1. clinoenstatite-type MgGeO₃, lead replacing magnesium (site 1 of 2), 25% Pb: DSH calculated max. energy gap near EF 5.234 eV, calculated energy gap between occupied and unoccupied states 5.234 eV [observed: undoped MgGeO3 (Pbca): optical gap 5.68 eV (polycrystal, 295 K, diffuse reflectance)]
2. WMo3S2Se6 (Pm), neutral Se vacancy (site 2 of 6), 24-atom cell: GFN1-xTB (tight binding) (remark: doubtful: it relaxed to a cell whose proportions differ from the given one's by over 8%) calculated max. energy gap near EF 0.298 eV, calculated energy gap between occupied and unoccupied states 0.298 eV